Simulation summary

Calculations on Cd₃Hg₂S₆Zn (P1, triclinic) with DFT-r2SCAN yield a volume of 24.5 Å3/atom.
Calculations on LiCrBr4 (P2/m) with r²SCAN+rVV10 yield a volume of 24.3 Å3/atom.
With PET-OMat-S (machine-learned potential), we obtain for B₂CCeRh₂ (I4/mmm, tetragonal) a volume of 12.6 Å3/atom. As measured, it has a volume of 12.52 Å³/atom (diffraction).
With DFT-HSE06, we obtain for tetragonal zirconium oxide a volume of 11.2 Å3/atom. Measurements on it find a volume of 11.13 Å³/atom (diffraction).
With DFT-r2SCAN, we obtain for AlAuGeSe₄ (C2, monoclinic) a volume of 24.9 Å3/atom.
With DFT-PBEsol, we obtain for Ag₂CdS₂Se₂Si (Fmm2, orthorhombic) a volume of 23.2 Å3/atom.
Calculations on Co₆FeMnNi₆ (P-6, hexagonal) with SevenNet-0 (machine-learned potential) yield a volume of 11.0 Å3/atom.
With DFT-r2SCAN, we obtain for AgZr₅ (P4/mmm, tetragonal) a volume of 22.2 Å3/atom.